DFT results

According to HSE06+D3(BJ), LuBrI2 in P21/m (-0.75% biaxial strain in the (010) plane) has a volume of 33.7 Å³ per atom. At the r²SCAN level, LiNO2 in Amm2 shows a volume of 12.1 Å³ per atom. At the DFT-LDA level, CaF2 in Pnma shows a volume of 11.5 Å³ per atom. Experimentally, CaF2 (Fm-3m) has a volume of 13.59 Å³/atom (298 K, diffraction). According to HSE, Co3PtN in Pm-3m (-2% biaxial strain in the (001) plane) has a volume of 11.2 Å³ per atom. At the r2SCAN-L level, cubic ordered Cs₀.₇₅Rb₀.₂₅Au in Pm3̄m shows a volume of 47.5 Å³ per atom. According to GGA-PBEsol, epsilon-Ti2N in P42/mnm (-1% biaxial strain in the (110) plane) has a volume of 11.8 Å³ per atom. Measurements on unstrained Ti2N (P42/mnm) find a volume of 12.37 Å³/atom (diffraction). At the DFT-LDA level, orthorhombic ordered Ga₀.₈Al₀.₂P in Imm2 shows a volume of 19.8 Å³ per atom. According to r2SCAN+rVV10, monoclinic Zr₂SnSe₃Te₃ in Cm has a volume of 29.2 Å³ per atom. According to MACE-MPA-0+D3(BJ) (machine-learned potential), LiSc2BiO6 in R3 has a volume of 12.3 Å³ per atom. At the r²SCAN level, rhombohedral ordered Sn₀.₅Ge₀.₁₂₅Si₀.₃₇₅ in R3m shows a volume of 27.5 Å³ per atom. At the GGA-PBEsol level, monoclinic lutetium tantalum oxide LuTaO₄ in C2/m shows a volume of 14.6 Å³ per atom. Measurements on LuTaO4 (P2/c) find a volume of 11.92 Å³/atom (diffraction). At the r²SCAN level, monoclinic Ba₆Se₃TeS₂ in C2/m (-2% equibiaxial strain in (001)) shows a volume of 35.7 Å³ per atom. At the SevenNet-0 (machine-learned potential) level, monoclinic actinium copper fluoride AcCuF₆ in C2/m (at 5 GPa) shows a volume of 12.4 Å³ per atom. According to PET-MAD-S 1.6 (machine-learned potential), monoclinic ordered FrAu₃Se₁.₅S₀.₅ in Cm has a volume of 31.7 Å³ per atom. At the r²SCAN level, Mg2HgO3 in C2/m shows a volume of 11.8 Å³ per atom. At the PET-OMat-S (machine-learned potential) level, orthorhombic lead cadmium selenide PbCdSe₂ in Pmc2₁ shows a volume of 34.2 Å³ per atom. At the optB88-vdW level, monoclinic lithium scandium rhodium oxide Li₂ScRhO₄ in P2/m shows a volume of 9.8 Å³ per atom. According to GGA-PBEsol, trigonal Ga₂BAs₃ in P3m1 has a volume of 19.6 Å³ per atom. At the GGA-PBEsol level, orthorhombic Y-Ni compound YNi in Cmcm shows a volume of 19.3 Å³ per atom. In experiments on YNi (Pnma), the volume is 20.34 Å³/atom (diffraction). According to PET-OMat-S+D3(BJ) (machine-learned potential), monoclinic Ag₂BaSiSe₃S in Cm has a volume of 24.8 Å³ per atom. At the r2SCAN+D3(BJ)-ATM level, monoclinic AgNCO in P2₁/m (uniaxial strain ε = -1.5% along [100]) shows a volume of 14.2 Å³ per atom. Experimentally, unstrained AgNCO (P21/m) has a volume of 14.89 Å³/atom (diffraction). At the rev-vdW-DF2 level, AsH in Cm (remark: doubtful) shows a volume of 16.4 Å³ per atom. At the GGA-PBEsol level, orthorhombic AlGa₂PAs₂ in Imm2 shows a volume of 21.9 Å³ per atom. At the vdW-DF3-opt2 level, Ga3AlAsP3 in Pmm2 shows a volume of 21.1 Å³ per atom.